r²SCAN+D3(BJ)-ATM predicts that tetragonal sodium phosphide NaP<sub>3</sub> [I4/mcm] has a calculated E<sub>g</sub>^dir of 0.826 eV.
HSE06 gives orthorhombic scandium gallium aluminum nitride ScGaAl<sub>2</sub>N<sub>4</sub> [Pmm2] (+4.5% isotropic strain within the (001) plane) a calculated E<sub>g</sub>^dir of 3.918 eV.
HSE06 gives tetragonal calcium silver aluminum telluride Ca<sub>2</sub>AgAlTe<sub>4</sub> [I-42m] a calculated E<sub>g</sub>^dir of 2.636 eV.
HSE06 gives tetragonal AgCuHgSnS<sub>4</sub> [I-4] (+0.5% isotropic strain within the (100) plane) a calculated E<sub>g</sub>^dir of 0.817 eV, a strain energy of 0.205 meV atom⁻¹ and an average in-plane normal stress (+ tensile, − compressive) of 0.306 GPa.
HSE06 gives MgZn3Se4 [P-43m] a calculated E<sub>g</sub>^dir of 2.601 eV.
HSE06 predicts that orthorhombic cadmium mercury magnesium sulfide Cd<sub>2</sub>HgMgS<sub>4</sub> [Pmm2] has a calculated E<sub>g</sub>^dir of 1.965 eV.
HSE06 predicts that tetragonal Cs<sub>2</sub>AsF<sub>5</sub> [I4mm] has a calculated E<sub>g</sub>^dir of 6.086 eV.
LAK gives orthorhombic In<sub>5</sub>PAs<sub>3</sub>Sb [Imm2] a calculated E<sub>g</sub>^dir of 0.443 eV.
In the lab, unstrained Li2CdSnS4 (Pmn21) shows an optical gap of 3.26 eV (diffuse-reflectance spectroscopy). PBEsol predicts that tetragonal lithium cadmium tin sulfide Li<sub>2</sub>CdSnS<sub>4</sub> [I-42m] (-3% isotropic strain within the (001) plane) has a calculated E<sub>g</sub>^dir of 1.893 eV.
In the lab, Ca2CdTeO6 (P21/c) shows a band gap of 3.9 eV (powder, diffuse reflectance). LDA gives cubic Ca<sub>2</sub>CdTeO<sub>6</sub> [Fm-3m] a calculated E<sub>g</sub>^dir of 1.673 eV.
HSE06+D3(BJ) predicts that rhombohedral ZrSHCl [R3m] (-1.2% axial strain in the [1-100] direction) has a calculated E<sub>g</sub>^dir of 3.114 eV, a strain energy of 1.352 meV atom⁻¹ and a uniaxial stress (tension positive) of -2.259 GPa.
PBEsol gives trigonal Al<sub>3</sub>As<sub>2</sub>Sb [P3m1] (+2% biaxial (0001) strain at constant perpendicular cell length) a calculated E<sub>g</sub>^dir of 0.513 eV.
Experimentally, unstrained GeO2 (rutile, P42/mnm) has a band gap of 4.6 eV (single crystal, spectroscopic ellipsometry). revM11 gives tetragonal germanium oxide (+2.4% axial strain along [110] at fixed cross-section) a calculated E<sub>g</sub>^dir of 9.374 eV.
HSE06+D3(BJ) gives Cl3 I1 Pt1 [#12] (-1.2% equibiaxial strain in (001)) a calculated E<sub>g</sub>^dir of 1.408 eV.
SCAN predicts that orthorhombic Cs<sub>2</sub>KRbAu<sub>4</sub>Se<sub>4</sub> [Imm2] (+2% axial strain in the [100] direction) has a calculated E<sub>g</sub>^dir of 2.293 eV.
B3PW91 predicts that Al3PSb2 [I-4m2] (-4.5% biaxial strain in the (001) plane) has a calculated E<sub>g</sub>^dir of 1.802 eV.